Calculated properties

When CaBeF4 [I41/amd] is calculated with r2SCAN meta-GGA, the cell volume per atom is 12.0 Å3/atom.
When potassium hexafluorohafnate [Cccm, #66] is calculated with r2SCAN meta-GGA, the cell volume per atom is 15.2 Å3/atom.
When PdUO4 [P-1] (no spin) is calculated with r2SCAN meta-GGA, the cell volume per atom is 14.4 Å3/atom.
We ran r2SCAN meta-GGA on Pd5Cu10Sn3 [I4mm] and found that its cell volume per atom is 14.3 Å3/atom.
We ran r2SCAN meta-GGA on K2Li4O3 [P4/nmm, #129] and found that its cell volume per atom is 11.4 Å3/atom.
When Sc2CrBe3 [P63/mmc, #194] (treated as non-magnetic) is calculated with r2SCAN meta-GGA, the cell volume per atom is 13.6 Å3/atom.
We ran r2SCAN meta-GGA on half-Heusler LiInSn [F-43m, #216] and found that its cell volume per atom is 25.3 Å3/atom. Experiment gives LiInSn (F-43m) a volume of 24.80 Å³/atom (diffraction).
When alpha-silver metavanadate is calculated with r²SCAN+rVV10, the cell volume per atom is 13.6 Å3/atom. As measured, it has a volume of 14.08 Å³/atom (diffraction).
When LiGdSn [F-43m, #216] is calculated with DFT (PBE), the cell volume per atom is 24.4 Å3/atom.
We ran r2SCAN meta-GGA on Th2Au2InAl [P-4m2] and found that its cell volume per atom is 26.6 Å3/atom.
When Lu3Pt4Al7 [Immm, #71] is calculated with r2SCAN meta-GGA, the cell volume per atom is 17.8 Å3/atom.
When NaMnSb [P4/nmm, #129] is calculated with HSE06 hybrid DFT, the cell volume per atom is 25.6 Å3/atom.